{"compound": "Cd6SSe2Te3", "space_group": "Pmm2", "method": "GGA-PBEsol", "lattice constant a [Å]": 4.426, "unit-cell edge length b [Å]": 13.28, "unit-cell edge length c [Å]": 6.209, "theoretical density [g/cm³]": 5.676, "mean nearest-neighbor separation [Å]": 2.655}
{"compound": "monoclinic Zr2SnSSe5", "space_group": "Cm", "system": "(001)-plane biaxial strain: +1.6%", "method": "r2SCAN+D3(BJ)", "lattice constant a [Å]": 6.683, "unit-cell edge length b [Å]": 11.51, "unit-cell edge length c [Å]": 6.142, "theoretical density [g/cm³]": 5.116, "mean nearest-neighbor separation [Å]": 2.642, "d_min(S–first shell) [Å]": 2.539}
{"compound": "trigonal Fe-Co-Al compound FeCoAl", "space_group": "P3m1", "method": "GGA-PBEsol", "lattice constant a [Å]": 3.965, "unit-cell edge length c [Å]": 4.893, "theoretical density [g/cm³]": 7.068, "mean nearest-neighbor separation [Å]": 2.413}
{"compound": "phenanthrene (C14H10)", "system": "at 1 GPa", "method": "HSE06+D3", "lattice constant a [Å]": 8.242, "unit-cell edge length b [Å]": 5.786, "unit-cell edge length c [Å]": 9.125, "theoretical density [g/cm³]": 1.370, "mean nearest-neighbor separation [Å]": 1.135, "d_min(H–first shell) [Å]": 1.079, "experimental value": "C14H10 (P21): a = 8.458, b = 6.164, c = 9.482 Å (synchrotron powder X-ray diffraction, on the paper's own axes)"}
{"compound": "monoclinic AlTaSe4 (aluminum tantalum selenide)", "space_group": "P2/m", "method": "rev-vdW-DF2", "lattice constant a [Å]": 6.346, "unit-cell edge length b [Å]": 3.539, "unit-cell edge length c [Å]": 6.588, "theoretical density [g/cm³]": 6.232, "mean nearest-neighbor separation [Å]": 2.555, "β (conventional cell) [deg]": 109.4}
{"compound": "trigonal ordered Ba0.5Sr0.5RhO3", "space_group": "P3m1", "system": "(0001)-plane biaxial strain: +1.2%", "method": "r²SCAN", "lattice constant a [Å]": 5.739, "unit-cell edge length c [Å]": 5.021, "theoretical density [g/cm³]": 6.107, "mean nearest-neighbor separation [Å]": 2.137, "d_min(Rh–first shell) [Å]": 1.997, "d_max from Rh to its first coordination shell [Å]": 2.024}
{"compound": "beta-Si3N4", "space_group": "P63/m", "system": "-1.6% uniaxial strain along [0001]", "method": "GGA-PBEsol", "lattice constant a [Å]": 7.650, "unit-cell edge length c [Å]": 2.864, "theoretical density [g/cm³]": 3.210, "mean nearest-neighbor separation [Å]": 1.730, "d_min(N–first shell) [Å]": 1.729, "d_max from N to its first coordination shell [Å]": 1.740, "experimental value": "unstrained Si3N4 (hexagonal, P63/m): a = 7.608, c = 2.911 Å (298 K, hexagonal form with the shorter c axis); unstrained Si3N4 (β, P63/m): density = 3.1 g/cm³ (ceramic, hot-pressed)"}
{"compound": "FeAlPb", "space_group": "I4mm", "method": "r²SCAN", "remark": "doubtful: two programs disagree under PBEsol", "lattice constant a [Å]": 3.284, "unit-cell edge length c [Å]": 10.59, "average distance from the Pb site to its 10 nearest neighbors [Å]": 3.167}
{"compound": "trigonal Co-Ni-Ag compound Co8NiAg", "space_group": "P3m1", "system": "(11-20)-plane biaxial strain: +3%", "method": "GGA-PBEsol", "lattice constant a [Å]": 2.554, "unit-cell edge length c [Å]": 20.88, "theoretical density [g/cm³]": 9.214, "mean nearest-neighbor separation [Å]": 2.441, "d_min(Ni–first shell) [Å]": 2.460, "d_max from Ni to its first coordination shell [Å]": 2.554}
{"compound": "tetragonal Sr2FeAsO6", "space_group": "I4/m", "system": "AFM stacking of FM (001) layers", "method": "GGA-PBEsol", "lattice constant a [Å]": 5.446, "unit-cell edge length c [Å]": 7.680, "theoretical density [g/cm³]": 5.861, "mean nearest-neighbor separation [Å]": 2.032}
{"compound": "Hf3TiSe5Te3", "space_group": "P3m1", "system": "+2.4% uniaxial strain along [1-100]", "method": "r2SCAN+D3(BJ)", "lattice constant a [Å]": 3.831, "unit-cell edge length c [Å]": 25.49, "theoretical density [g/cm³]": 7.075, "mean nearest-neighbor separation [Å]": 2.706, "d_min(Te–first shell) [Å]": 2.809, "d_max from Te to its first coordination shell [Å]": 2.861}
{"compound": "orthorhombic BeZnSeTe", "space_group": "Pmm2", "system": "(010)-plane biaxial strain: -1%", "method": "r²SCAN", "lattice constant a [Å]": 3.938, "unit-cell edge length b [Å]": 4.030, "unit-cell edge length c [Å]": 5.629, "theoretical density [g/cm³]": 5.223, "mean nearest-neighbor separation [Å]": 2.373, "d_min(Te–first shell) [Å]": 2.437}
{"compound": "orthorhombic ordered Sn0.4Ge0.6Te", "space_group": "Immm", "method": "r²SCAN", "lattice constant a [Å]": 4.326, "unit-cell edge length b [Å]": 6.146, "unit-cell edge length c [Å]": 21.73, "theoretical density [g/cm³]": 6.283, "mean nearest-neighbor separation [Å]": 3.017}
{"compound": "orthorhombic Ti-Co-Al compound TiCo6Al6", "space_group": "Immm", "system": "(001)-plane biaxial strain: +2%", "method": "GGA-PBEsol", "lattice constant a [Å]": 4.960, "unit-cell edge length b [Å]": 8.146, "unit-cell edge length c [Å]": 8.219, "theoretical density [g/cm³]": 5.633, "mean nearest-neighbor separation [Å]": 2.458, "d_min(Ti–first shell) [Å]": 2.683}
{"compound": "InNbO4", "space_group": "P2/c", "system": "+1% uniaxial strain along [010]", "method": "r²SCAN", "lattice constant a [Å]": 4.839, "unit-cell edge length b [Å]": 5.862, "unit-cell edge length c [Å]": 5.150, "theoretical density [g/cm³]": 6.178, "mean nearest-neighbor separation [Å]": 1.956, "d_min(Nb–first shell) [Å]": 1.886, "experimental value": "InNbO4 (P2/c): a = 4.843, b = 5.771, c = 5.149 Å (powder X-ray diffraction at ambient conditions, on the paper's own axes)"}
{"compound": "trigonal Ga4AlBAs6", "space_group": "P3m1", "system": "(11-20)-plane biaxial strain: +1%", "method": "HSE", "lattice constant a [Å]": 3.939, "unit-cell edge length c [Å]": 19.47, "theoretical density [g/cm³]": 4.903, "mean nearest-neighbor separation [Å]": 2.361, "d_min(Ga–first shell) [Å]": 2.426, "d_max from Ga to its first coordination shell [Å]": 2.477}
{"compound": "rhombohedral Nb2GaC (niobium gallium carbide)", "space_group": "R-3m", "method": "r²SCAN", "lattice constant a [Å]": 3.148, "unit-cell edge length c [Å]": 20.40, "theoretical density [g/cm³]": 7.610, "mean nearest-neighbor separation [Å]": 2.347, "experimental value": "Nb2GaC (P63/mmc): density = 7.73 g/cm³ (theoretical density from lattice parameters)"}
{"compound": "orthorhombic VNb2TaSi4 (vanadium niobium tantalum silicide)", "space_group": "Pmmm", "system": "at 12 GPa", "method": "r²SCAN", "lattice constant a [Å]": 3.413, "unit-cell edge length b [Å]": 4.427, "unit-cell edge length c [Å]": 7.457, "theoretical density [g/cm³]": 7.813, "mean nearest-neighbor separation [Å]": 2.509}
{"compound": "rhombohedral AsCl3", "space_group": "R-3", "system": "at 6 GPa", "method": "HSE06+D3", "lattice constant a [Å]": 5.976, "unit-cell edge length c [Å]": 17.43, "theoretical density [g/cm³]": 3.350, "mean nearest-neighbor separation [Å]": 2.203, "d_min(Cl–first shell) [Å]": 2.203, "d_max from Cl to its first coordination shell [Å]": 2.203}
{"compound": "trigonal In4Al2N3As3", "space_group": "P3m1", "system": "at 3 GPa", "method": "r²SCAN", "lattice constant a [Å]": 3.743, "unit-cell edge length c [Å]": 18.83, "theoretical density [g/cm³]": 5.671, "mean nearest-neighbor separation [Å]": 2.199, "d_min(N–first shell) [Å]": 1.835, "d_max from N to its first coordination shell [Å]": 2.239}
{"compound": "orthorhombic TaW3Se8 (tantalum tungsten selenide)", "space_group": "Pmm2", "system": "(010)-plane biaxial strain: -0.8%", "method": "r2SCAN+D3(BJ)", "lattice constant a [Å]": 3.313, "unit-cell edge length b [Å]": 13.00, "unit-cell edge length c [Å]": 5.740, "theoretical density [g/cm³]": 9.165, "mean nearest-neighbor separation [Å]": 2.534, "d_min(W–first shell) [Å]": 2.526}
{"compound": "rhombohedral Ni-Sn-Bi compound NiSnBi", "space_group": "R-3m", "method": "r2SCAN+D3(BJ)", "lattice constant a [Å]": 4.231, "unit-cell edge length c [Å]": 26.37, "theoretical density [g/cm³]": 9.417, "mean nearest-neighbor separation [Å]": 2.626}
{"compound": "orthorhombic C14H9I", "space_group": "Pnma", "system": "at 1.5 GPa", "method": "r2SCAN+D3(BJ)", "lattice constant a [Å]": 22.80, "unit-cell edge length b [Å]": 9.173, "unit-cell edge length c [Å]": 4.657, "theoretical density [g/cm³]": 2.074, "mean nearest-neighbor separation [Å]": 1.174, "d_min(H–first shell) [Å]": 1.080, "experimental value": "C14H9I (Pnma): a = 23.161, b = 9.844, c = 4.833 Å (293 K, diffraction, on the paper's own axes)"}
{"compound": "monoclinic Sr2ZrPbO6 (strontium zirconium lead oxide)", "space_group": "C2/m", "method": "HSE", "lattice constant a [Å]": 10.11, "unit-cell edge length b [Å]": 5.861, "unit-cell edge length c [Å]": 5.872, "theoretical density [g/cm³]": 6.676, "mean nearest-neighbor separation [Å]": 2.172}